DFT (LDA) predicts that Cd5S3Se2 (R3m) has a computed width of the largest electronic gap close to EF of 0.655 eV and a computed energy gap between occupied and unoccupied states of 0.655 eV.
DFT (LDA) predicts that α-AlF3 (R-3c) has a computed width of the largest electronic gap close to EF of 7.548 eV and a computed energy gap between occupied and unoccupied states of 7.548 eV. Measurements on it find a band gap of 11.0 eV (approximate value).
DFT (LDA) predicts that Pb substituting for Li in ilmenite-type LiNbO3 (R-3) (1 in 8) has a computed width of the largest electronic gap close to EF of 2.588 eV and a computed energy gap between occupied and unoccupied states of 0.042 eV. As measured, undoped LiNbO3 (R3c) has an optical gap of 3.85 eV (single crystal, congruent composition, absorption edge at 322 nm).
HSE06@PBE gives neutral Ga on the Al site (site 1 of 2) in ordered Ga0.6Al0.4P (Cm, monoclinic) (cell size N_atoms = 30) (remark: doubtful) a computed width of the largest electronic gap close to EF of 2.218 eV.
HSE06@PBE predicts that neutral As on the Ga site (site 2 of 2) in ordered Ga0.75Al0.25As (Amm2, orthorhombic) (cell size N_atoms = 32) has a computed width of the largest electronic gap close to EF of 0.426 eV and a computed energy gap between occupied and unoccupied states of 0.426 eV. Experimentally, Ga0.75Al0.25As (alloy, F-43m) has a band gap of 1.81 eV (film, 300 K, direct, reflectivity).
r2SCANh predicts that a neutral Zr-on-Ti antisite in Pb3ZrTi2O9 (Cmm2) (30-atom cell) has a computed width of the largest electronic gap close to EF of 3.463 eV and a computed energy gap between occupied and unoccupied states of 3.463 eV.
PBE+D3(BJ) predicts that a substitutional C impurity at the N site (site 1 of 3) in In2B3N5 (Imm2, orthorhombic) (doped with 20% carbon) has a computed width of the largest electronic gap close to EF of 1.028 eV and a computed energy gap between occupied and unoccupied states of 0.000 eV.
B3LYP gives Cd3S2Se (I-4m2, tetragonal) a computed width of the largest electronic gap close to EF of 2.061 eV and a computed energy gap between occupied and unoccupied states of 2.061 eV.
vdW-DF-C09 predicts that a substitutional O impurity at the N site (next to 3 Al and 1 In) in ordered In0.5Al0.5N (P3m1, trigonal) (substitution level 1/18) has a computed width of the largest electronic gap close to EF of 0.732 eV and a computed energy gap between occupied and unoccupied states of 0.000 eV. Measurements on In0.5Al0.5N (alloy, wurtzite, P63mc) find an optical gap of 2.56 eV (film, sputtered on sapphire, degenerate n-type 10^20-10^21 cm-3, Burstein-Moss shifted).
vdW-DF-C09 gives a neutral Ga vacancy (site 3 of 4) in ordered In0.2Ga0.8P (Cm, monoclinic) (cell size N_atoms = 30) (remark: doubtful) a computed width of the largest electronic gap close to EF of 0.862 eV.
mBJ predicts that a substitutional Sn impurity at the Sb site in ordered AlP0.5Sb0.5 (P-4m2, tetragonal) (substitution level 1/8) has a computed width of the largest electronic gap close to EF of 0.799 eV and a computed energy gap between occupied and unoccupied states of 0.000 eV.
DFT-r2SCAN gives Ge substituting for As in omeiite (OsAs2) (Pnnm) (1 in 16) a computed width of the largest electronic gap close to EF of 0.698 eV and a computed energy gap between occupied and unoccupied states of 0.000 eV. In experiments on OsAs2 (Pnnm), the optical gap is 0.9 eV (at 300 K, by optical reflection, on a polycrystal).
PBE0@PBE gives beta-MgSO4 a computed width of the largest electronic gap close to EF of 8.575 eV and a computed energy gap between occupied and unoccupied states of 8.575 eV.
DFT-PBE predicts that ordered Mg0.5Zn0.5F2 (Cmmm, orthorhombic) (in-plane biaxial strain of -2%, (001)-oriented, i.e. {001} in the tetragonal setting) has a computed width of the largest electronic gap close to EF of 4.816 eV and a computed energy gap between occupied and unoccupied states of 4.816 eV.
LAK predicts that Ge2N2O (Cm, monoclinic) has a computed width of the largest electronic gap close to EF of 3.217 eV and a computed energy gap between occupied and unoccupied states of 3.217 eV.
LAK predicts that AlBN2 (Cm) has a computed width of the largest electronic gap close to EF of 3.851 eV and a computed energy gap between occupied and unoccupied states of 3.851 eV.